Calculated properties

We ran r²SCAN+U+rVV10 on Cl21 F5 Mn12 Ni1 in P1, no. 1 and found that its ΔEf is -1.80 eV atom⁻¹.

We ran HSE06 hybrid DFT on LuAM (LuAM) and found that its calculated direct gap Eg^dir is 5.76 eV, its mass density is 7.64 g/cc and its energy above the convex hull of competing phases is 30 meV per atom.

When Cl4 K1 Li1 Mg1 in I-4, no. 82 is calculated with r²SCAN+rVV10, the magnetic moment is 0.00 μ_B/atom.

When titanium borate (TiBO3) in C2/c, no. 15 is calculated with r²SCAN+U (remark: the magnetic order is undecided), the largest atom-resolved magnetic moment is 0.75 μ_B, the magnetization is 0.25 T and the FM stabilisation energy against the most favourable competing order is 0.0 meV per magnetic atom.

We ran r2SCAN meta-GGA on Ba2 O11 Pa2 Pb2 in Amm2, no. 38 and found that its mass density is 7.10 g/cc, its energy above the convex hull of competing phases is 107 meV per atom and its cohesive energy is 5.79 eV atom⁻¹.

We ran r2SCAN meta-GGA on Gd1 Ni1 in Cmcm, no. 63 and found that its elastic shear modulus is 21 GPa and its elastic modulus is 58 GPa.

When Bi1 K1 S6 Y2 in Cm, no. 8 is calculated with HSE06+D3, the magnetic moment is 0.00 μ_B/atom.

We ran r2SCAN meta-GGA on spinel magnesium orthogermanate and found that its calculated band gap is 4.13 eV. Experiment gives Mg2GeO4 (spinel, Fd-3m) an optical gap of 5.1 eV (film, spectroscopic ellipsometry).

When B6 Na1 in Pm-3m, no. 221 is calculated with DFT (PBE), the elastic shear modulus is 83 GPa and the elastic modulus is 206 GPa.

We ran r²SCAN+U on Co1 F3 O1 Sb1 in C2/m, no. 12 and found that its ΔEf is -2.12 eV atom⁻¹.

We ran r2SCAN meta-GGA on Fe1 Ga1 Ir1 Ru1 in F-43m, no. 216 and found that its calculated band gap is 0.00 eV.

When phosphorus sesquisulfide (P4S3) in Pnma, no. 62 is calculated with r²SCAN+D4, the ΔEf is -0.15 eV atom⁻¹. Measurements on P4S3 (A) find a formation enthalpy of -0.331 eV/atom (298 K).

When K1 O8 P2 Ta1 in R-3, no. 148 is calculated with r2SCAN meta-GGA, the cell volume per atom is 14.8 Å³ per atom.

We ran DFT (PBE) on B4 Ir4 K1 in P42/n, no. 86 and found that its cell volume per atom is 13.1 Å³ per atom.

We ran r²SCANh on Cs1 N2 Ta1 in I-42d, no. 122 and found that its cell volume per atom is 21.2 Å³ per atom.

When 3R-CuRhO2 is calculated with r²SCAN+rVV10, the cell volume per atom is 11.6 Å³ per atom. In the lab, it shows a volume of 11.71 Å³/atom (diffraction).